DFT results

Ir-Au-Ga-Al compound Ir2Au2Ga3Al3 in Pm | DFT (LDA) | lattice constant a: 5.179 Å | lattice constant b: 4.230 Å | lattice constant c: 7.352 Å | density: 11.02 g/cm³ | mean distance to the nearest neighbour: 2.509 Å | β of the conventional cell: 91.45 °
matlockite-type SrFCl | DFT-PBEsol | lattice constant a: 4.092 Å | lattice constant c: 6.916 Å | density: 4.075 g/cm³ | mean distance to the nearest neighbour: 2.669 Å [measured: a = 4.129 Å (PbFCl type)]
Cl2 N2 Pb2 Si1 in C2/m, at 2 GPa | DFT-PBE | lattice constant a: 11.26 Å | lattice constant b: 3.770 Å | lattice constant c: 6.916 Å | density: 6.197 g/cm³ | mean distance to the nearest neighbour: 2.170 Å
antifluorite dicopper telluride | DFT-PBE | lattice constant a: 6.174 Å | density: 7.187 g/cm³ | mean distance to the nearest neighbour: 2.674 Å | shortest distance from Cu to its first shell of neighbours: 2.674 Å | longest distance from Cu to its first shell of neighbours: 2.674 Å [measured: a = 6.11 Å (anti-CaF2 type); Cu2Te (hexagonal, P6/mmm): density 7.27 g/cm³]
WTe2 (tungsten(IV) telluride), nanosheet | DFT-PBE | lattice constant a: 3.557 Å | mean distance to the nearest neighbour: 2.741 Å | height between the outermost atoms: 3.631 Å
γ-trigermanium tetranitride | DFT-PBEsol | lattice constant a: 8.248 Å | density: 6.485 g/cm³ | mean distance to the nearest neighbour: 1.930 Å | shortest distance from N to its first shell of neighbours: 1.904 Å | longest distance from N to its first shell of neighbours: 1.996 Å [measured: a = 8.213 Å (powder, X-ray diffraction), density 6.57 g/cm³ (γ, spinel)]
Ti2HgN2 in P4mm, at 10 GPa | DFT-PBEsol | lattice constant a: 3.819 Å | lattice constant c: 5.012 Å | density: 7.369 g/cm³ | mean distance to the nearest neighbour: 2.003 Å | shortest distance from Hg to its first shell of neighbours: 2.169 Å | longest distance from Hg to its first shell of neighbours: 2.169 Å
C8 Si5 Zr3 in P3m1 | DFT-PBE | lattice constant a: 3.260 Å | lattice constant c: 22.03 Å | density: 4.179 g/cm³ | mean distance to the nearest neighbour: 1.954 Å | shortest distance from C to its first shell of neighbours: 1.864 Å | longest distance from C to its first shell of neighbours: 2.116 Å
AgInW2O8 (silver indium tungsten oxide) in P2/c, -1.6% isotropic strain within the (001) plane | DFT-r2SCAN | lattice constant a: 10.10 Å | lattice constant b: 5.751 Å | lattice constant c: 5.126 Å | density: 8.016 g/cm³ | mean distance to the nearest neighbour: 1.905 Å | shortest distance from W to its first shell of neighbours: 1.744 Å [measured: AgInW2O8 (P2/c): a = 10.44, b = 5.87, c = 5.07 Å (crystal structure determination, on the paper's own axes)]
C4 Ge1 Si4 Sn1 in P3m1, at 4 GPa | rev-vdW-DF2 | lattice constant a: 3.067 Å | lattice constant c: 15.79 Å | density: 4.540 g/cm³ | mean distance to the nearest neighbour: 1.971 Å | shortest distance from Ge to its first shell of neighbours: 2.476 Å | longest distance from Ge to its first shell of neighbours: 2.476 Å
lithium scandium cobalt hydride LiScCoH5 in P4/nmm, +3% isotropic strain within the (001) plane | DFT-PBE | lattice constant a: 4.647 Å | lattice constant c: 6.501 Å | density: 2.741 g/cm³ | mean distance to the nearest neighbour: 1.736 Å | shortest distance from Co to its first shell of neighbours: 1.559 Å | longest distance from Co to its first shell of neighbours: 1.576 Å
Pb4SSeTe2 in R3m, +1% biaxial strain in the (0001) plane | DFT (LDA) | lattice constant a: 4.396 Å | lattice constant c: 42.07 Å | density: 8.454 g/cm³ | mean distance to the nearest neighbour: 3.058 Å | shortest distance from Se to its first shell of neighbours: 3.031 Å | longest distance from Se to its first shell of neighbours: 3.049 Å
C3 Ge1 Si4 in P-43m, under uniaxial strain of +1% in the [111] direction | DFT-PBE | lattice constant a: 4.707 Å | density: 3.520 g/cm³ | mean distance to the nearest neighbour: 2.010 Å | shortest distance from Ge to its first shell of neighbours: 2.227 Å | longest distance from Ge to its first shell of neighbours: 2.232 Å | mean transverse strain: -0.173 %
Ni4GeSi3 in R3, -0.5% biaxial strain in the (0001) plane | DFT-PBE | lattice constant a: 6.406 Å | lattice constant c: 8.063 Å | density: 6.809 g/cm³ | mean distance to the nearest neighbour: 2.384 Å | shortest distance from Ge to its first shell of neighbours: 2.465 Å | longest distance from Ge to its first shell of neighbours: 2.491 Å
Hf2ZrTiO8 in P-42m | DFT-PBE | lattice constant a: 5.079 Å | lattice constant c: 5.092 Å | density: 7.890 g/cm³ | mean distance to the nearest neighbour: 2.005 Å
HfZrN2 in P-6m2, -0.75% uniaxial strain along [1-100] | DFT-PBEsol | lattice constant a: 3.126 Å | lattice constant c: 5.420 Å | density: 10.73 g/cm³ | mean distance to the nearest neighbour: 2.246 Å | shortest distance from N to its first shell of neighbours: 2.239 Å | longest distance from N to its first shell of neighbours: 2.277 Å
Al2TaNbS8 in C2 | DFT-PBEsol | lattice constant a: 7.706 Å | lattice constant b: 9.938 Å | lattice constant c: 7.708 Å | density: 3.288 g/cm³ | mean distance to the nearest neighbour: 2.267 Å | β of the conventional cell: 90.00 °
Br4 Cl4 Hf1 Zr1 in P2, under uniaxial strain of -1.5% in the [100] direction | PBE+D3(BJ) | lattice constant a: 6.242 Å | lattice constant b: 7.706 Å | lattice constant c: 6.423 Å | density: 4.072 g/cm³ | mean distance to the nearest neighbour: 2.462 Å | shortest distance from Cl to its first shell of neighbours: 2.315 Å
scandium indium aluminum nitride Sc2In2Al3N7 in Cm, -1.5% isotropic strain within the (001) plane | DFT-PBEsol (remark: doubtful: the cells may differ in a second way, such as a distortion that only some of them made, so their differences needn't come from the stated change) | lattice constant a: 9.533 Å | lattice constant c: 7.380 Å | density: 5.529 g/cm³ | mean distance to the nearest neighbour: 2.018 Å | shortest distance from In to its first shell of neighbours: 2.165 Å | longest distance from In to its first shell of neighbours: 2.759 Å
Pd-Ga compound Pd3Ga7 in Im-3m | DFT-r2SCAN | lattice constant a: 8.780 Å | density: 7.924 g/cm³ | mean distance to the nearest neighbour: 2.579 Å [measured: a = 8.772 Å]
hafnium vanadium aluminum carbide Hf3V3Al6C10 in P-3m1, -0.75% isotropic strain within the (0001) plane | DFT-PBEsol | lattice constant a: 3.230 Å | lattice constant c: 26.03 Å | density: 6.851 g/cm³ | mean distance to the nearest neighbour: 2.053 Å | shortest distance from Hf to its first shell of neighbours: 2.250 Å | longest distance from Hf to its first shell of neighbours: 2.393 Å
titanium molybdenum telluride TiMoTe4 in P-6m2, under uniaxial strain of +2% in the [1-100] direction | rev-vdW-DF2 | lattice constant a: 3.672 Å | lattice constant c: 13.71 Å | density: 6.877 g/cm³ | mean distance to the nearest neighbour: 2.758 Å | shortest distance from Ti to its first shell of neighbours: 2.770 Å | longest distance from Ti to its first shell of neighbours: 2.772 Å
magnesium nickel oxide MgNi2O3 in P-3m1, -2% isotropic strain within the (0001) plane | DFT-PBEsol | lattice constant a: 2.912 Å | lattice constant c: 7.251 Å | density: 5.917 g/cm³ | mean distance to the nearest neighbour: 2.068 Å | shortest distance from Mg to its first shell of neighbours: 2.063 Å | longest distance from Mg to its first shell of neighbours: 2.063 Å
holmium iron cobalt carbide Ho5Fe6Co15C4 in P6/mmm | DFT-PBE | lattice constant a: 4.999 Å | lattice constant c: 17.32 Å